Simulation summary

As measured, BaFeO3 (R3m) has a volume of 13.08 Å³/atom (293 K, diffraction).
Q: What does r²SCAN+U give for cubic perovskite BaFeO3?
A: The mean atomic volume is 12.4 A^3/atom.

Q: What does r²SCAN+rVV10 give for S2I2O11 (iodyl disulfate) (No. 14)?
A: The mean atomic volume is 13.6 A^3/atom.

Task: estimate the r²SCAN result for a statistically disordered mixed crystal of (InxGd1−x)2O3 (x = 0.875) (No. 206).
Answer: mean atomic volume 13.4 A^3/atom

Q: What does r²SCAN give for CaMn2As2 (No. 164)?
A: The mean atomic volume is 21.5 A^3/atom.

Q: What does r²SCAN give for a statistically disordered mixed crystal of Sc3.75As0.25C3 (No. 220)?
A: The mean atomic volume is 13.3 A^3/atom.

Task: estimate the r²SCAN result for filled skutterudite LaRu4As12.
Answer: mean atomic volume 18.4 A^3/atom

Task: estimate the r²SCAN result for a random alloy of ZnAl1.75Ga0.25O4 (Fd-3m).
Answer: mean atomic volume 9.5 A^3/atom

Q: What does r²SCAN+rVV10 give for a statistically disordered mixed crystal of ZrxMo1−xS2 (x = 0.857) (No. 164)?
A: The mean atomic volume is 22.3 A^3/atom.

Task: estimate the r²SCAN result for a random alloy of Nb0.75Ta0.25Al3 (I4/mmm).
Answer: mean atomic volume 15.7 A^3/atom

Task: estimate the r²SCAN+U result for trirutile nickel antimonate.
Answer: mean atomic volume 11.2 A^3/atom

Q: What does r²SCAN give for rock-salt InSe (Fm-3m)?
A: The mean atomic volume is 25.2 A^3/atom.

Task: estimate the r²SCAN+rVV10 result for Ac2GeAt2 (No. 166).
Answer: mean atomic volume 42.6 A^3/atom

Task: estimate the r²SCAN+U result for La11V4O26 (No. 2).
Answer: mean atomic volume 16.0 A^3/atom

Task: estimate the r²SCAN+U result for a statistically disordered mixed crystal of ZnCrFeO4 (No. 227).
Answer: mean atomic volume 10.6 A^3/atom

In experiments on GaSe (P-6m2), the volume is 24.14 Å³/atom (diffraction).
Q: What does r²SCAN+rVV10 give for GaSe (gallium selenide) (No. 187)?
A: The mean atomic volume is 24.5 A^3/atom.

Q: What does r²SCAN+U+rVV10 give for LiVI4 (P-1)?
A: The mean atomic volume is 32.0 A^3/atom.

Task: estimate the r²SCAN result for Sr2RhO4 (distrontium rhodate) (No. 139).
Answer: mean atomic volume 13.7 A^3/atom

Task: estimate the r²SCAN+U result for a statistically disordered mixed crystal of Ba5V1.25Co3.75O14 (No. 12) (remark: The cell didn't keep the structure that is given, since the atoms of one kind of site moved 0.35 Å together, so its values are those of a distorted form).
Answer: mean atomic volume 14.0 A^3/atom

Task: estimate the r²SCAN+rVV10 result for a statistically disordered mixed crystal of ZnxCd1−xTe (x = 0.75) (No. 186).
Answer: mean atomic volume 29.6 A^3/atom

Measurements on WO(PO4) (Pna21) find a volume of 13.67 Å³/atom (diffraction).
Task: estimate the r²SCAN+U result for WO(PO4) (Pna21).
Answer: mean atomic volume 14.0 A^3/atom

Experiment gives SrPd3O4 (Pm-3n) a volume of 12.36 Å³/atom (diffraction).
Q: What does r²SCAN give for SrPd3O4 (No. 223)?
A: The mean atomic volume is 12.5 A^3/atom.

Q: What does r²SCAN give for LuMn4P2 (No. 136)?
A: The mean atomic volume is 14.0 A^3/atom.

Task: estimate the r²SCAN result for Ca3IrO6 (R-3).
Answer: mean atomic volume 13.8 A^3/atom

Q: What does r²SCAN give for a statistically disordered mixed crystal of AgxCu1−xAlO2 (x = 0.233) (No. 166)?
A: The mean atomic volume is 10.2 A^3/atom.